Computed values

Al1 As2 In3 Sb2 (R3m); PET-OMat-S (machine-learned potential); wavenumber of the lowest-lying optical phonon at the Brillouin zone centre (negative if imaginary) 28.14 1/cm
Cd1 Sn1 (Pm-3m), using the InSn cell parameters; PBEsol; density of electronic states g(E) within roughly 0.2 eV on either side of the Fermi level 0.497 states/eV per atom; average vF 11.94 10⁵ m/s
Mg4ZnS2Se3 (Imm2), -1.5% biaxial strain in the (001) plane; PET-MAD-S 1.6 (machine-learned potential); total energy per atom referenced to zero strain 1.898 meV per atom; average in-plane stress (tensile positive) -0.863 GPa
B1 Ga2 In1 P4 (R3m); HISS; atomic volume 19.1 Å3/atom
Cu4 Pd1 Sr1 (P-6m2); PET-OMat-S (machine-learned potential); elastic stiffness constant C44 40.78 GPa; polycrystalline Poisson's ratio ν (Hill average) 0.318; speed of sound (longitudinal, polycrystalline) 4.257 km/s; polycrystalline shear wave velocity 2.199 km/s; Debye temperature from elastic constants 287.0 K
P2 Pb1 Te4 (R-3m); MS-B86bl (remark: doubtful: it includes the strain energy of another functional's geometry); formation energy per atom 0.11 eV/atom
ordered AlAs0.5Sb0.5 (Pmn21); r2SCAN; length of lattice vector a 4.180 Å; unit-cell edge length b 7.253 Å; c-axis length 6.869 Å; calculated density 3.997 g/cm3; average nearest-neighbour interatomic distance 2.516 Å; shortest Sb nearest-neighbour distance 2.630 Å
As1 In5 P3 Sb1 (R3m); r2SCAN0; calculated band gap Eg 0.70 eV
Pt1 S6 Sn1 Zr1 (P3m1); r2SCAN+D3(BJ); wavenumber of the lowest-lying optical phonon at the Brillouin zone centre (negative if imaginary) 24.57 1/cm
PtCu3 (Pm-3m), +2.4% biaxial strain in the (001) plane, other dimensions held; r2SCAN-L; density of electronic states g(E) within roughly 0.2 eV on either side of the Fermi level 0.459 states/eV per atom; average vF 5.814 10⁵ m/s; total energy per atom referenced to zero strain 14.48 meV per atom; average in-plane stress (tensile positive) 7.230 GPa
Ba3Hf2O7 (I4/mmm), -1.5% biaxial strain in the (100) plane; PBEsol; wavenumber of the lowest-lying optical phonon at the Brillouin zone centre (negative if imaginary) 61.43 1/cm; average high-frequency dielectric constant 4.591; static refractive index n(0) averaged over directions 2.143
Cd5 Se3 Te3 Zn1 (P3m1); Stillinger-Weber (force field); Hill-averaged shear modulus GH 24.97 GPa; Young's modulus (Voigt–Reuss–Hill average) 64.13 GPa; elastic stiffness constant C11 82.76 GPa; elastic stiffness constant C12 33.37 GPa; elastic stiffness constant C13 30.67 GPa; elastic stiffness constant C33 90.56 GPa
MgCdSe2 (P-4m2); HSE06; calculated lowest direct bandgap 2.473 eV
ZrV2O4 (Imma), on the lattice of TiV2O4; r2SCAN; calculated band gap Eg 0.93 eV
As4 Cd4 Cs1 K2 Rb1 (C2/m); BEEF-vdW; calculated band gap Eg 0.00 eV
In1 Se3 Y1 (Pnma); r2SCAN+D3(BJ)-ATM; calculated band gap Eg 1.37 eV
Co1 Ge1 Hf1 Mn1 (F-43m); PBEsol; speed of sound (longitudinal, polycrystalline) 5.386 km/s; polycrystalline shear wave velocity 2.887 km/s; Debye temperature from elastic constants 407.8 K
Hf1 Ru6 Sc3 Zr2 (Immm); r2SCAN; calculated density 9.152 g/cm3; average nearest-neighbour interatomic distance 2.780 Å; length of lattice vector a 4.554 Å; unit-cell edge length b 6.431 Å; c-axis length 13.66 Å; average distance from Zr to its 8 nearest neighbors 2.789 Å
Co1 Cu1 Ni1 (P3m1); MACE-MPA-0 (machine-learned potential); elastic stiffness constant C44 67.73 GPa; polycrystalline Poisson's ratio ν (Hill average) 0.299; speed of sound (longitudinal, polycrystalline) 5.596 km/s; polycrystalline shear wave velocity 2.998 km/s; Debye temperature from elastic constants 444.8 K
C1 Mo1 Ti2 (C2/m); rev-vdW-DF2 (remark: without LO-TO splitting); highest optical phonon frequency at Γ 646 1/cm
Cd2 Mg1 Se3 (Cmc21), (001)-plane biaxial strain: -2%; r2SCAN; total energy per atom referenced to zero strain 5.911 meV per atom; average in-plane stress (tensile positive) -1.720 GPa
Al1 Ga1 N4 Sc2 (P3m1); PBEsol; ε(0) 12.1
AgAl (Pmma); LDA; atomic volume 15.7 Å3/atom; vs lab value: AgAl (R-3m): volume = 17.18 Å³/atom (diffraction)
In2 S2 Sn1 Te3 (P1); r2SCAN; polycrystalline shear wave velocity 1.396 km/s; Debye temperature from elastic constants 138.0 K
Ga2 N1 Sb1 (Pmc21); optPBE-vdW; density of electronic states g(E) within roughly 0.2 eV on either side of the Fermi level 0.232 states/eV per atom
Au1 Cd1 Cu1 Ge1 S3 Te1 (P1); AM05 (remark: doubtful: the gap is so narrow that the bands may be crossed or inverted); calculated lowest direct bandgap 0.105 eV
Hg6 S1 Se5 (P3m1); PET-OMat-S (machine-learned potential); wavenumber of the lowest-lying optical phonon at the Brillouin zone centre (negative if imaginary) 17.11 1/cm
Ir2 Pt1 (P-3m1); r2SCAN; ρc (phonon-limited, 300 K) 8.989 uOhm cm; dimensionless electron–phonon coupling λel-ph 0.495; mean free path of electrons at 300 K 6.663 nm
Ge2 Si1 (Fm-3m); rev-vdW-DF2 (remark: without LO-TO splitting); highest optical phonon frequency at Γ 198 1/cm
AgPd3AuSn (P1); PET-OMat-S (machine-learned potential); Hill-averaged shear modulus GH 30.38 GPa; Young's modulus (Voigt–Reuss–Hill average) 84.54 GPa; Γ-point frequency of the computational cell's topmost phonon branch 171.0 1/cm; Ag4AuSn–Pd4AuSn mixing energy (C2 endmembers as reference) -28.53 meV per atom; polycrystalline Poisson's ratio ν (Hill average) 0.391; speed of sound (longitudinal, polycrystalline) 3.753 km/s
Al6 Ta1 V1 (P4/mmm); MS2 (remark: doubtful: the average over energy may be far from the value at the Fermi level itself, and can even change the other way); density of electronic states g(E) within roughly 0.2 eV on either side of the Fermi level 0.155 states/eV per atom
Ag1 Pt1 Ti6 (Pm-3); PET-OMAD-S (machine-learned potential); atomic volume 15.8 Å3/atom